DFT results

We ran DFT (LDA) on Cu2PI (P-6m2) and found that its density of states within about 0.4 eV of the Fermi level is 0.363 states/eV per atom.

We ran DFT-PBEsol on Ba$_2$FeTeO$_6$ (Fm$\bar{3}$m) and found that its formation energy is -2.0 eV/atom.

We ran r²SCAN+D3(BJ) on NaHgP (P6$_3$mc) (remark: without LO-TO splitting) and found that its highest zone-center phonon frequency is 233 cm-1.

We ran DFT-PBE on K2NiF4-type dicalcium silicate and found that its lowest optical phonon at the zone centre (negative if imaginary) is 186.6 cm⁻¹ and its mean electronic relative permittivity is 3.751.

When rock-salt hafnium nitride is calculated with DFT-PBEsol (remark: without LO-TO splitting), the highest zone-center phonon frequency is 513 cm-1.

When Au2Cu2InSb (I4mm) is calculated with DFT-PBE, the formation energy is 0.0 eV/atom.

We ran EAM (force field) on NiAgCuAl (F$\bar{4}$3m) and found that its volume is 14 Å³/atom.

When a sheet of WSeTe is calculated with DFT-HSE06, the calculated smallest direct gap is 1.835 eV.

We ran DFT-PBEsol on HfTaCN (P4/mmm) and found that its volume is 11 Å³/atom.

When ordered InP$_{0.5}$As$_{0.25}$Sb$_{0.25}$ (R3m) (-0.8% biaxial strain in the (0001) plane) is calculated with GFN1-xTB (tight binding), the volume is 28 Å³/atom.

When CuPt-ordered GaP$_{0.5}$As$_{0.5}$ (R3m) (+2.25% biaxial strain in the (0001) plane) is calculated with RPBE, the mean electron effective mass is 0.03 m_e.

Measurements on unstrained Ag5Pb2O6 (P-31m) find a volume of 15.13 Å³/atom (diffraction). We ran PET-OMat-S (machine-learned potential) on Ag$_5$Pb$_2$O$_6$ (P$\bar{3}$1m) (-1.5% biaxial strain in the (11-20) plane) and found that its volume is 16 Å³/atom.